Computed values

Q: What does DFT-r2SCAN give for TcTa (Pm-3m, no. 221)?
A: The V/N is 15.9 Å3/atom.
In experiments on it, the volume is 15.96 Å³/atom (diffraction).

Q: What does DFT-r2SCAN give for magnetite (Fe3O4) (Fd-3m)?
A: The V/N is 10.4 Å3/atom.
Measurements on it find a volume of 10.58 Å³/atom (diffraction).

Q: What does DFT-r2SCAN give for Rb3Pd2H3 (I4/mmm)?
A: The V/N is 22.9 Å3/atom.

Task: estimate the DFT-r2SCAN result for ThSc₂S₄ (C2/m, no. 12).
Answer: V/N 22.4 Å3/atom

Task: estimate the r²SCANh result for dilithium tetrachlorozincate (Li₂ZnCl₄) (I-4, no. 82).
Answer: V/N 22.8 Å3/atom
In the lab, Li2ZnCl4 (Fd-3m) shows a volume of 19.77 Å³/atom (diffraction).

Task: estimate the DFT-r2SCAN result for Tl₃Zr₂Li₇ (I4/mmm, no. 139).
Answer: V/N 17.5 Å3/atom

Task: estimate the r²SCAN+rVV10 result for TlAuAs (Cmce, no. 64).
Answer: V/N 24.7 Å3/atom

Q: What does DFT-r2SCAN give for Cs2AgSbBr6 double perovskite (Fm-3m)?
A: The V/N is 35.5 Å3/atom.